Simulation summary

* orthorhombic potassium trisulfide (K$_{2}$S$_{3}$) (Cmc2$_{1}$), (100)-oriented surface, 7.1 Å thick film: revPBE ionization potential 4.46 eV
* CsTlSnCl6 (F-43m): GGA-PBEsol effective mass of electrons 0.48 m₀
* monoclinic ZrTi$_{4}$N$_{5}$ (C2/m): r2SCAN+D3(BJ) density of states within about 0.4 eV of the Fermi energy 0.405 states/eV per atom
* hexagonal Ag$_{2}$InGaO$_{4}$ (P-6m2): GGA-PBE unit-cell parameter a 3.182 Å, length of lattice vector c 25.34 Å
* BiSbTe3 (P2/m), sheet, 2 layers: r2SCAN+D4 (remark: doubtful: it includes the strain energy of another functional's geometry) cleavage energy 0.18 J/m²
* tetragonal strontium titanate, (100)-oriented surface, 11.0 Å thick film: r²SCAN ionization potential 6.51 eV [lab value: SrTiO3 (cubic perovskite, Pm-3m): ionisation energy = 7.5 eV ((001) face, photoelectron spectroscopy)]
* rhombohedral Cd$_{2}$SeTe (R3m), (11-20)-oriented surface, 4.5 Å thick film: HSE06@PBE electron affinity (EA) 3.35 eV
* Fe2PtCo (Pmmm), (110) surface, 6.3 Å film: rSCAN total magnetic moment per atom 2.09 μ_B/atom
* MnCu5 (P2/m), (001) surface, 12.7 Å film: GGA-PBE WF 4.59 eV
* trigonal TiWC (P3m1), (11-20)-oriented surface, 7.5 Å thick film: GGA-PBE WF 3.61 eV
* orthorhombic WHf$_{3}$Se$_{8}$ (Pmm2): rev-vdW-DF2 density of states within about 0.4 eV of the Fermi energy 0.397 states/eV per atom
* TaWMo$_{2}$Se$_{8}$, ultrathin sheet: rVV10 (remark: doubtful) density of states within about 0.4 eV of the Fermi energy 0.375 states/eV per atom